Simulation summary

With SOGGA, we obtain for the (010) surface of Ba5ZnIn2 (space group Pbam) (14.1 Å film) an electron work function of 2.09 eV. With r2SCAN, we obtain for Ag_Pt in VPt3 (space group P63/mmc) (on 1 of 18 sublattice sites) a density of states within about 0.4 eV of the Fermi energy of 0.844 states/eV per atom, a spin polarization ratio near the Fermi energy of 46.42 %, a total magnetization of the cell of 7.309 μB and a maximum atom-resolved spin moment of 1.327 μB. Calculations on V_Ni[0] in Ta2Rh5Ni (space group Pbam) (32-site supercell) with HSE12s yield a density of states within about 0.4 eV of the Fermi energy of 0.464 states/eV per atom. Calculations on the InAl2 (11-20) surface (space group P-3m1) (4.5 Å thick layer) with PBEsol yield a γ_surf of 0.75 J/m^2. With WC, we obtain for MoIr3 (space group P63/mmc) a density of states within about 0.4 eV of the Fermi energy of 0.652 states/eV per atom. Calculations on V_Al[0] in In3AlP3As (space group Pmm2) (32-site supercell) with r2SCAN (remark: doubtful: the moment doesn't fit the electron count, so bands are partly filled on this k-mesh) yield a calculated maximum gap around the Fermi energy of 0.817 eV and a calculated HOMO-LUMO gap of 0.000 eV. Calculations on Rb2NaHoF6 (space group I4/m) with HSE06 yield a calculated maximum gap around the Fermi energy of 7.439 eV, a calculated HOMO-LUMO gap of 7.439 eV and a maximum atom-resolved spin moment of 3.936 μB. Calculations on Li3PS3O (space group Cm) with HSE06 yield an average electron effective mass of 0.71 m_0. Calculations on In substituting for Al in Ga3AlP4 (space group C2221) (1 in 8) with HSE06 yield a calculated maximum gap around the Fermi energy of 2.287 eV and a calculated HOMO-LUMO gap of 2.287 eV. Calculations on P substituting for Sb (site 3 of 4) in In3GaAl2Sb6 (space group Pmm2) (1 in 24) with PET-OMAD-S (machine-learned potential) yield a substitution energy E_sub of -0.32 eV. With r2SCAN, we obtain for Ta4CrC4 (space group I4/m) an average volume per atom of 11.6 Å3/atom. Calculations on CuV2F12 (space group P-1) with LDA yield a calculated band-gap energy of 0.35 eV. Calculations on Ce_Ni[0] in CeNi2Al3 (space group P6/mmm) (36-site supercell) with r2SCAN yield a density of states within about 0.4 eV of the Fermi energy of 1.268 states/eV per atom. Calculations on the Co4Pd2Ni (11-20) surface (space group R3m) (5.1 Å thick layer) with r2SCAN yield a net spin moment of 1.32 Bohr magnetons per atom. Calculations on Sr3NiAg (space group C2/m) with MACE-MPA-0 (machine-learned potential) yield an average volume per atom of 35.5 Å3/atom. With MACE-MPA-0 (machine-learned potential), we obtain for the (110) surface of CoPtCu2 (space group P4mm) (7.5 Å film) a γ_surf of 1.69 J/m^2. With HSE06, we obtain for the CrPtNi3 (100) surface (space group C2/m) (6.3 Å thick layer) (remark: doubtful) a density of states within about 0.2 eV of the Fermi energy of 0.601 states/eV per atom. With r2SCAN, we obtain for Mg_In in Ag5In (space group R32) (on 1 of 4 sublattice sites) (remark: doubtful) a density of states within about 0.4 eV of the Fermi energy of 0.247 states/eV per atom. Calculations on an atomically thin sheet of Hf2S3Se with HSE03 yield an electron affinity of 5.09 eV. With r2SCAN, we obtain for AlGaSi2O6 (space group P31m) an E_form of -2.67 eV per atom. Calculations on Ga_Zn in Mg2ZnSb2 (space group P3m1) (on 1 of 9 sublattice sites) with PBEsol yield a substitution energy E_sub of 0.13 eV. With r2SCAN+rVV10, we obtain for Sr3Fe2CoO9 (space group P-3m1) a density of states within about 0.4 eV of the Fermi energy of 0.245 states/eV per atom, a spin polarization ratio near the Fermi energy of -33.78 % and a maximum atom-resolved spin moment of 3.039 μB. With DD-r2SCANH, we obtain for In_Ti in Ba2ZrTiO6 (space group Fm-3m) (on 1 of 4 sublattice sites) (remark: doubtful) a calculated maximum gap around the Fermi energy of 3.716 eV and a total magnetization of the cell of 1 μB. In the lab, undoped Ba2ZrTiO6 (alloy, Pm-3m) shows a band gap of 3.3 eV (diffuse reflectance). Calculations on the (11-20) surface of BeCd3S2Te2 (space group R3m) (10.5 Å film) with HSE06 yield a mean NN distance of 2.418 Å, a slab thickness d between the centres of the outermost atoms of 9.783 Å and a smallest interatomic separation of 1.981 Å.